Computed values

PBEsol predicts that α-SnO (#129) has a mean atomic volume of 17.2 Å³ per atom. In the lab, SnO (P4/nmm) shows a volume of 17.46 Å³/atom (diffraction). r²SCAN+U gives triclinic Cs₇Cu₇O₁₂(O₂)₂ (#2) a formation energy of -1.00 eV atom⁻¹.